formula & symmetry & system & observed & functional & remark & result \\
\hline
Cu2O & P42/nnm & Mg substituting for Cu, under -1.5% of biaxial strain in the (001) plane, 1 in 16 & - & GGA-PBEsol & - & lattice constant a 4.169 Å; lattice constant c 4.405 Å; mean distance from the doped site to its 2 nearest neighbours 1.915 Å; change in volume per atom 2.057 % \\
galena (PbS) & Fm-3m & (001) surface, 17.7 Å film & bulk PbS (Fm-3m): band gap = 0.41 eV (powder, diffuse reflectance) & HSE & - & calculated band gap 1.49 eV \\
monoclinic MgCdZn$_3$O$_5$ & Cm, no. 8 & - & - & mBJ & - & calculated band gap 2.47 eV \\
L1₁-ordered PtCu & - & (10$\bar{1}$0) slab, 4.7 Å thick & - & BLYP & - & work function 4.98 eV \\
hexagonal Cu$_3$Sn & P6$_3$/mmc, no. 194 & - & - & LDA & - & density of states within about 0.2 eV of the Fermi level 0.248 states/eV per atom \\
NbW2MoSe8 & Pmm2 & neutral Se-on-W antisite (site 2 of 2), 24-atom cell & - & rSCAN & - & density of states within about 0.4 eV of the Fermi level 0.451 states/eV per atom \\
face-centered cubic palladium & - & (001) slab, 3.9 Å thick & Pd (fcc, Fm-3m): work function = 5.12 eV & rVV10 & - & work function 5.40 eV \\
Au & Im-3m & - & - & PW91+SOC & doubtful & density of states within about 0.2 eV of the Fermi level 0.288 states/eV per atom \\
orthorhombic MgCoO$_2$ & Pmn2$_1$, no. 31 & neutral Co-site vacancy (V$_\text{Co}$), 32-atom supercell & - & r²SCAN & not the ground state & calculated widest gap near the Fermi level 0.899 eV; calculated gap between filled and empty levels 0.000 eV \\
vacancy-ordered double perovskite cesium hexachloromolybdate(IV) & - & neutral native Cl interstitial (Cl$_\text{i}$), 36-atom supercell & - & GGA-PBEsol & doubtful & density of states within about 0.4 eV of the Fermi level 0.400 states/eV per atom; spin polarisation near the Fermi level 94.52 % \\
orthorhombic TiWO$_5$ & Pmn2$_1$, no. 31 & (100) slab, 5.7 Å thick & - & HSE03 & - & electron affinity 5.11 eV \\
D022 VPt3 & I4/mmm & (100) surface, 5.8 Å film & - & GGA-PBEsol & - & mean distance to the nearest neighbour 2.670 Å; distance between the film's outermost nuclei 3.809 Å; shortest distance between two atoms 2.642 Å \\